DFT results

[revTPSS] tetragonal Ag₄WO₄ [#139], (001)-oriented surface, 7.3 Å slab (remark: doubtful: the gap is so narrow that the bands may be crossed or inverted): theoretical minimum direct band gap = 0.107 eV
[DFT-PBEsol] orthorhombic CoNiGeSi [#26]: electronic density of states near the Fermi level (within about 0.2 eV) = 0.336 states/eV per atom
[hybrid DFT (HSE06)] Bi₂Te₃ (bismuth telluride), Si_Bi defect in a sheet, 7.14% Si doping: ionization energy = 5.30 eV
[AM05] monoclinic Zr₄Nb₂CN₅ [#10], closely spaced impurity pair: electronic density of states near the Fermi level (within about 0.4 eV) = 0.345 states/eV per atom
[PBE+D3(BJ)] Hf2ZrTiS8 [P2/m]: crystal density = 4.989 g/cm³, mean NN distance = 2.497 Å, mean Zr–neighbor distance (6 nearest neighbors) = 2.547 Å, mean Ti–neighbor distance (6 nearest neighbors) = 2.449 Å
[PBE+D3(BJ)] hexagonal TaMo₃S₈ [#187]: lattice parameter a = 3.191 Å, unit-cell parameter c = 24.01 Å
[DFT-PBEsol] BN [P-6m2]: theoretical minimum direct band gap = 4.357 eV; vs measured: BN (hexagonal (h-BN), P63/mmc): smallest direct gap 6.4 eV (film, 300 K, photocurrent spectroscopy)
[DFT-PBE] tetragonal GaPSe₄ [#82], (100)-oriented surface, 6.0 Å slab: mean NN distance = 2.244 Å, geometric slab thickness excluding atomic radii = 5.815 Å, minimum distance between any two atoms = 2.089 Å
[DFT-PBEsol] monoclinic In₄PAs₂Sb [#6]: mean In–neighbor distance (4 nearest neighbors) = 2.664 Å
[r2SCAN+D3(BJ)] trigonal MgAl₂H₈ (magnesium aluminum hydride) [#164], atomically thin sheet, 3-layer slab: theoretical Eg = 5.27 eV
[PW91] ZnP2O6 [C2/c], (001) surface, 4.7 Å film: CBM depth below vacuum = 5.22 eV
[vdW-DF2] tetragonal NaLiLa₂Ti₄O₁₂ [#139] (remark: doubtful: it includes the strain energy of another functional's geometry): NaLaTi₂O₆–LiLaTi₂O₆ mixing energy (P4/mmm endmembers as reference) = 0.058 meV per atom
[MACE-MPA-0 (machine-learned potential)] orthorhombic NiIr₂Si₆ [#71]: enthalpy of formation = -0.47 eV per atom
[DFT-PBEsol] gupeiite (triiron silicide): lattice parameter a = 5.531 Å; vs measured: a = 5.65 Å (cubic AlFe3-type, powder, 300 K, X-ray diffraction)
[PBE+rVV10L] rhombohedral ScInN₂ [#166], V_N× defect, 28-atom supercell, referenced to the pure elements (remark: doubtful: it includes the strain energy of another functional's geometry): defect formation energy = 2.81 eV
[DFT (LDA)] monoclinic Sn₂Ge₆SeS₇ [#8]: conduction-band effective mass = 0.24 mₑ
[MACE-MPA-0 (machine-learned potential)] monoclinic hafnia: volume per atom = 11.8 A^3/atom; vs measured: volume 11.53 Å³/atom (diffraction)
[revTPSS] InAlAsP [P3m1], neutral P interstitial, 36-atom cell (remark: doubtful: the moment doesn't fit the electron count, so bands are partly filled on this k-mesh): theoretical widest gap in the density of states around EF = 0.522 eV, theoretical highest occupied to lowest unoccupied eigenvalue gap = 0.000 eV
[MACE-MPA-0 (machine-learned potential)] monoclinic B₁₂Ge₂C [#8]: G_VRH = 69.60 GPa, E_VRH = 177.2 GPa, maximum zone-centre phonon frequency ω_max of the modelled cell = 1148 1/cm, Poisson's ratio (Voigt–Reuss–Hill average) = 0.273, isotropic aggregate VP = 8.116 km s⁻¹, polycrystalline shear wave velocity = 4.534 km s⁻¹
[MACE-MPA-0 (machine-learned potential)] B2 AuZn [#221], (110)-oriented surface, 6.7 Å slab: surface formation energy = 0.62 J/m^2
[rev-vdW-DF2] monoclinic NbWS₄ [#6]: electronic density of states near the Fermi level (within about 0.2 eV) = 0.437 states/eV per atom
[PW91] orthorhombic Mg₂ZnO₃ [#71], (001)-oriented surface, 4.5 Å slab: CBM depth below vacuum = 3.21 eV
[DFT-PBEsol] orthorhombic RuCuAl₂ [#38], V_Ru× defect (next to 8 Al, 3 Cu and 3 Ru), 24-atom supercell, referenced to the pure elements: defect formation energy = 1.81 eV
[DFT-PBE] orthorhombic TiVO₄ [#31], (100)-oriented surface, 7.3 Å slab: surface formation energy = 1.20 J/m^2